DFT results

Compound	Symmetry	Method	Calculated bandgap [eV]	experiment
ThI2F2	R-3m	r2SCAN+rVV10	2.5	-
CsCuAu$_{2}$S$_{2}$	P$\bar{3}$1m, No. 162	r2SCAN+rVV10	1.8	-
RaPtSi	P21/c	r²SCAN	0.0	-
Li2PdO3	C2/m	GW (G0W0@r2SCAN)	3.1	band gap 2.29 eV (UV-vis diffuse reflectance)